At the DFT-PBE level, marcasite osmium dinitride shows a compression modulus of 359 GPa. Experiment gives it a bulk modulus of 358 GPa (synchrotron XRD in diamond-anvil cell). According to DFT (r2SCAN), tetragonal InZn2Os2 (space group I4/mmm, #139) has a compression modulus of 189 GPa. According to DFT (r2SCAN), tetragonal Pb2EuCaLi4 (space group P4/mmm, #123) has a compression modulus of 32 GPa. According to r2SCAN+rVV10, orthorhombic ScHoO2Br2 (space group Pmma, #51) has a compression modulus of 44 GPa. At the DFT (r2SCAN) level, arsenopyrite-type OsAsS shows a compression modulus of 184 GPa. According to DFT (r2SCAN), tetragonal Sn2Ag2Ba (space group I4/mmm, #139) has a compression modulus of 54 GPa. At the DFT-PBE level, Zr3Si2B4 (space group Immm) shows a compression modulus of 179 GPa. At the DFT-PBE level, Hf2Cr3Fe (space group R-3m) shows a compression modulus of 187 GPa. At the DFT (r2SCAN) level, tetragonal Al2Au2La (space group P4/nmm, #129) shows a compression modulus of 103 GPa. At the DFT (r2SCAN) level, hexagonal AlCdLu (space group P-6m2, #187) shows a compression modulus of 73 GPa. At the r2SCAN+rVV10 level, cubic Ir3Pa3Sb4 (space group I-43d, #220) shows a compression modulus of 155 GPa. At the DFT (r2SCAN) level, trigonal YLi3Sb2 (space group P-3m1, #164) (non-spin-polarized) shows a compression modulus of 47 GPa. According to DFT-PBE, orthorhombic CoZrP (space group Pnma, #62) has a compression modulus of 196 GPa. According to DFT-PBE, La3Pt4In4 (space group Immm) has a compression modulus of 90 GPa. At the DFT (r2SCAN) level, GaAl2BO6 (space group Pmn21) shows a compression modulus of 178 GPa. According to DFT (r2SCAN), Gd2MgCu2 (space group P4/mbm) has a compression modulus of 62 GPa.